| Compound | Space group | Case | Functional | Remark | Cell volume per atom [Å³/atom] | measured |
|---|---|---|---|---|---|---|
| Sc2AgGa3 | Pmm2 | at 4 GPa | PET-OMat-S (machine-learned potential) | - | 17.6 | - |
| ScPtPdZn | I-4m2 | - | HSE | - | 15.7 | - |
| SrMn2Sb2 | P-3m1 | +2% biaxial strain in the (0001) plane | GGA-PBEsol | not the ground state | 25.5 | - |
| Fe3Ga | Immm | - | HSE | - | 13.0 | Fe3Ga (Pm-3m): volume = 12.67 Å³/atom (diffraction) |
| TiTaW2 | Pmmm | - | HSE | - | 16.4 | - |
| NaCN | Cc | - | PET-OMat-S (machine-learned potential) | - | 16.9 | - |
| LiRhTe2 | R-3m | - | GGA-PBEsol | - | 22.2 | - |
| cubic NiP2 | Pa-3 | - | r²SCAN | - | 13.4 | NiP2 (C2/c): volume = 14.50 Å³/atom (diffraction) |